Compound & Space group & System & Method & Remark & Result & experiment \\
\hline
cubic CaTiO$_{3}$ & Pm-3m & - & revTPSS & doubtful & hole mass (harmonic mean over directions) 1.132 m_e & - \\
Sc2Ga2AlN5 & R3m & - & r2SCAN+rVV10 & - & hole mass (harmonic mean over directions) 0.678 m_e & - \\
Ba$_{3}$SrZr$_{2}$O$_{8}$ (barium strontium zirconium oxide) & Amm2 & +3% [001] uniaxial strain & r2SCAN meta-GGA & doubtful & hole mass (harmonic mean over directions) 1.617 m_e; energy relative to the unstrained cell 6.952 meV/atom & - \\
WMoTe4 & P-6m2 & - & r2SCAN meta-GGA & doubtful & hole mass (harmonic mean over directions) 0.541 m_e & - \\
BaNCTeCl & P2$_{1}$/m & (100)-plane biaxial strain: -2.4% & DFT (PBE) & doubtful & hole mass (harmonic mean over directions) 1.276 m_e & - \\
CdMgSSe & P3m1 & +0.5% biaxial strain in the (11-20) plane & DFT (PBE) & - & hole mass (harmonic mean over directions) 0.429 m_e; energy relative to the unstrained cell 0.221 meV/atom; mean in-plane stress, positive in tension 0.363 GPa & - \\
brannerite-type ZnV$_{2}$O$_{6}$ & C2/m & -3.6% [010] uniaxial strain & GLLB-SC & - & hole mass (harmonic mean over directions) 1.698 m_e & - \\
orthorhombic FeS$_{2}$ & - & (001) in-plane biaxial strain of +3%, no out-of-plane cell relaxation & WC & doubtful & hole mass (harmonic mean over directions) 1.607 m_e & - \\
InGa$_{3}$N$_{4}$ (indium gallium nitride) & Pm & - & SCAN & - & hole mass (harmonic mean over directions) 0.388 m_e & - \\
PbGe$_{2}$SeTe$_{2}$ & P3m1 & - & DFT (PBEsol) & doubtful & hole mass (harmonic mean over directions) 0.101 m_e & - \\
Pb$_{5}$S$_{2}$SeTe$_{2}$ & I4mm & - & DFT (PBE) & - & hole mass (harmonic mean over directions) 0.342 m_e & - \\
NaLiSe$_{2}$ (sodium lithium selenide) & P6$_{3}$/mmc & - & optB86b-vdW & doubtful & hole mass (harmonic mean over directions) 0.745 m_e & - \\
cubic perovskite KPbBr$_{3}$ & - & - & r2SCAN meta-GGA & - & hole mass (harmonic mean over directions) 0.172 m_e; shear modulus (Hill average) 7.99 GPa; Young's modulus (Hill average) 21.25 GPa; elastic constant C11 50.42 GPa; elastic constant C12 6.10 GPa & - \\
K$_{2}$NaGaP$_{2}$ (potassium sodium gallium phosphide) & Ibam & ε = +3% along [010], all other strain components zero & GLLB-SC & doubtful & hole mass (harmonic mean over directions) 0.847 m_e & - \\
Zn$_{4}$Si$_{3}$GeN$_{8}$ & P1 & - & LAK & doubtful & hole mass (harmonic mean over directions) 1.681 m_e & - \\
Ca2TiSnO6 & P4/mmm & at 3 GPa & GLLB-SC & doubtful & hole mass (harmonic mean over directions) 1.380 m_e & - \\
YSc$_{2}$In$_{2}$N$_{5}$ (yttrium scandium indium nitride) & R3m & R3m ordering, 12% unlike pairs & DFT (PBEsol) & - & hole mass (harmonic mean over directions) 0.480 m_e; energy relative to the R-3m order with 0% unlike pairs 4.676 meV/atom & - \\
Pb$_{2}$TiSnO$_{6}$ (lead titanium tin oxide) & P4/mmm & - & TPSS & - & hole mass (harmonic mean over directions) 0.519 m_e & - \\
Zn$_{2}$GaAl$_{3}$O$_{8}$ (zinc gallium aluminum oxide) & Cm & ε = +3% along [010], all other strain components zero & DFT-LDA & doubtful & hole mass (harmonic mean over directions) 1.442 m_e & - \\
ZrTiO4 & Pc & - & PBEsol+U & doubtful & hole mass (harmonic mean over directions) 2.923 m_e & - \\
2H-WSe$_{2}$ & - & (0001) in-plane biaxial strain of +1%, no out-of-plane cell relaxation & DFT-LDA & - & hole mass (harmonic mean over directions) 0.808 m_e; energy relative to the unstrained cell 2.997 meV/atom; mean in-plane stress, positive in tension 2.408 GPa & WSe2 (monolayer, P63/mmc): hole mass = 0.45 m_e (monolayer, temperature dependence of Shubnikov-de Haas oscillation amplitude) \\
CsPbBrCl2 & P4/mmm & - & DFT (PBEsol) & - & hole mass (harmonic mean over directions) 0.153 m_e & - \\
GaTe (gallium telluride) & - & 2D form & DFT-LDA & doubtful & hole mass (harmonic mean over directions) 2.187 m_e & - \\
CaSrSn$_{2}$O$_{6}$ (calcium strontium tin oxide) & P4/mmm & - & AM05 & doubtful & hole mass (harmonic mean over directions) 1.031 m_e & - \\
HfPtS4 & P2/m & -3.6% biaxial strain in the (100) plane & DFT (PBE) & - & hole mass (harmonic mean over directions) 0.595 m_e & - \\
W$_{4}$Se$_{7}$Te & P3m1 & (0001)-plane biaxial strain: -1.5% & PBE+D3(BJ) & - & hole mass (harmonic mean over directions) 1.571 m_e; energy relative to the unstrained cell 6.755 meV/atom; mean in-plane stress, positive in tension -3.567 GPa & - \\
Ba$_{3}$SrTa$_{2}$O$_{9}$ (barium strontium tantalum oxide) & P-3m1 & - & DFT-LDA & - & hole mass (harmonic mean over directions) 1.478 m_e & - \\
cotunnite-type SnCl2 & Pnma & - & DFT-LDA & - & hole mass (harmonic mean over directions) 1.391 m_e & - \\
HfZr$_{2}$SiO$_{8}$ & Cm & fixed HfZr$_{2}$TiO$_{8}$ cell & WC & doubtful & hole mass (harmonic mean over directions) 7.227 m_e & - \\
zinc-blende CdTe & F-43m & at 2 GPa & DFT (PBEsol) & - & hole mass (harmonic mean over directions) 0.150 m_e & CdTe (zincblende, F-43m) at ambient pressure: hole mass = 0.63 m_e (300 K) \\
Cd$_{6}$Se$_{5}$Te & Cm & (100)-plane biaxial strain: -1.6% & DFT-LDA & doubtful: the gap is so narrow that the bands may be inverted & hole mass (harmonic mean over directions) 0.113 m_e & - \\
WMo$_{3}$S$_{6}$Se$_{2}$ & Cm & - & r2SCAN+D3(BJ) & - & hole mass (harmonic mean over directions) 0.766 m_e & - \\